fluorite-type magnesium difluoride / DFT (PBEsol) / volume 10.0 Å³/atom; vs experiment: MgF2 (P42/mnm): volume = 10.87 Å³/atom (diffraction)
zirconium niobium tantalum germanide (Zr3Nb2TaGe4) (P2/m, monoclinic) / r2SCAN meta-GGA / volume 17.9 Å³/atom
chi-C2Fe5 / MACE-MPA-0 (machine-learned potential) / volume 9.2 Å³/atom
ordered ZnS0.75Te0.25 (R3m, rhombohedral) / Stillinger-Weber (force field) / volume 22.2 Å³/atom
copper silver antimonide (CuAg3Sb4) (Cm, monoclinic) / DFT (PBEsol) / volume 21.0 Å³/atom
intermetallic NbMnRuIr (F-43m, cubic) / SevenNet-l3i5 (machine-learned potential) / volume 15.2 Å³/atom
cobalt nickel boride (CoNiB2) (Amm2, orthorhombic) / DFT (PBEsol) / volume 7.7 Å³/atom
Ti7Ni6 (R-3m) / MEAM (force field) / volume 14.1 Å³/atom
ordered Mg0.2Zn0.1Hg0.7S0.6Se0.4 (C2, monoclinic) / HSE06 hybrid DFT / volume 26.0 Å³/atom
tantalum nickel germanide (TaNiGe) (Pnma, orthorhombic) / r2SCAN meta-GGA / volume 14.0 Å³/atom
BaGdO2 (R-3m) / SevenNet-l3i5 (machine-learned potential) / volume 18.4 Å³/atom
As2Fe5Sb2 (Imm2, orthorhombic) / r2SCAN meta-GGA / volume 16.3 Å³/atom
LiMgCl2Br (P21/m) / DFT (PBEsol) / volume 22.0 Å³/atom
Ag2GeSTe2 (Cmc21) / HSE06 hybrid DFT / volume 28.2 Å³/atom
potassium strontium chromium oxide (K2SrCr2O8) (R-3m, rhombohedral) / r2SCAN meta-GGA / volume 14.9 Å³/atom
cesium rubidium thallium chloride (CsRbTlCl5) (Imm2, orthorhombic) / r2SCAN meta-GGA / volume 35.7 Å³/atom
CdSbTe2Cl (C2/m) / HSE06 hybrid DFT / volume 32.3 Å³/atom
yttrium zirconium antimonide (Y5ZrSb6) (C2/m, monoclinic) / DFT (PBEsol) / volume 27.7 Å³/atom
C2SeSnTi4 (P-6m2, hexagonal) / r2SCAN meta-GGA / volume 14.2 Å³/atom
AsP2Sb3Y6 (Cm, monoclinic) / r2SCAN meta-GGA / volume 26.5 Å³/atom
potassium platinum arsenide (K2PtAs2) (Cmcm, orthorhombic) / r2SCAN meta-GGA / volume 28.2 Å³/atom
SrHF (P4/nmm) / r2SCAN meta-GGA / volume 16.5 Å³/atom
intermetallic Fe13CoIr2 (P4/mmm, tetragonal) / DFT (PBEsol) / volume 11.6 Å³/atom
As5Ga6P (C2, monoclinic) / DFT (PBEsol) / volume 22.2 Å³/atom